DFT results

formula, space group, case, theory, remark, result, experiment
GeGa2Te4, -, freestanding sheet, PBEsol, doubtful, work function 4.9 eV, -
(11-20)-oriented NiCu surface, P-6m2, thickness t = 3.7 Å, SevenNet-l3i5 (machine-learned potential), -, surface energy 1.9 J/m², -
3R-MoS2, R3m, -, LAK, -, hole mass (harmonic mean over directions) 0.703 m_e, "MoS2 (2H, P63/mmc): hole mass 0.8 m_e (in the basal plane, 20 K, ARPES)"
Cs2RbI3, I4/mmm, "(110) surface, 11.3 Å film", PBEsol, -, ionization potential 5.5 eV, -